DFT results

[DFT (PBEsol)] Ga5AlP3As3 in Cm, uniaxially strained by +2% along [100], zero transverse strain: reciprocal of the direction-averaged inverse hole effective mass = 0.155 m0, elastic strain energy = 3.298 meV/atom, uniaxial normal stress (compression negative) = 2.445 GPa
[DFT (PBE)] NaCa2V3O10 in P4/mmm (remark: doubtful: the gap is so narrow that the bands may be inverted): reciprocal of the direction-averaged inverse hole effective mass = 2.009 m0
[rev-vdW-DF2] orthorhombic germanium monosulfide in Pnma, under biaxial strain of +1.2% in the (100) plane: reciprocal of the direction-averaged inverse hole effective mass = 0.495 m0, elastic strain energy = 1.611 meV/atom, mean biaxial stress (tension positive) = 1.137 GPa [experiment: unstrained GeS (orthorhombic layered, Pnma): hole mass 2.44 m_e (along c, 77 K, ARPES)]
[DFT-LDA] Cs2Ni3P2I2 in Fmm2, external pressure of 2 GPa: reciprocal of the direction-averaged inverse hole effective mass = 2.771 m0